Task: estimate the r2SCAN result for Rb$_7$Mn$_2$F$_{11}$ (I4/mmm).
Answer: ΔH$_f$ -2.93 eV atom⁻¹

Task: estimate the r2SCAN result for Rb$_2$NaLuF$_6$ (Fm$\bar{3}$m).
Answer: ΔH$_f$ -3.58 eV atom⁻¹

Task: estimate the r2SCAN result for calcium chromite (Fd$\bar{3}$m).
Answer: ΔH$_f$ -2.65 eV atom⁻¹
When CaCr2O4 (Pnma) is measured, the formation enthalpy is -1830 kJ/mol (298 K, thermochemical tables).

Q: What does r²SCAN+D4 give for BiCdO2I (I4mm)?
A: The ΔH$_f$ is -1.16 eV atom⁻¹.